First-principles data

monoclinic Ag<sub>2</sub>HgGeSe<sub>2</sub>S<sub>2</sub> [Pc]
functional: DFT (r2SCAN)
mean atomic volume: 24.8 Å³/atom

rhombohedral K<sub>3</sub>SbSeS<sub>3</sub> [R3c]
functional: DFT (r2SCAN)
mean atomic volume: 30.4 Å³/atom

monoclinic NiTeO<sub>4</sub> [P2<sub>1</sub>/c]
functional: r2SCAN+U
mean atomic volume: 11.0 Å³/atom

orthorhombic Pr<sub>2</sub>Co<sub>2</sub>Al [Immm]
functional: DFT (r2SCAN)
mean atomic volume: 21.0 Å³/atom
measured: volume 20.26 Å³/atom (diffraction)

monoclinic cadmium pyrophosphate [C2/c]
functional: DFT (r2SCAN)
mean atomic volume: 12.4 Å³/atom
measured: Cd2P2O7 (P-1): volume 12.12 Å³/atom (292 K, diffraction)

defect chalcopyrite CdGa2Te4 [I-4]
functional: HSE06+D3
mean atomic volume: 30.5 Å³/atom
measured: volume 31.32 Å³/atom (diffraction)

tetragonal MnFeCo<sub>2</sub> [P4/mmm]
functional: OFR2
mean atomic volume: 11.2 Å³/atom

orthorhombic Ni<sub>3</sub>Sn [Pmmn]
functional: DFT (r2SCAN)
mean atomic volume: 12.6 Å³/atom
measured: Ni3Sn (Fm-3m): volume 13.37 Å³/atom (diffraction)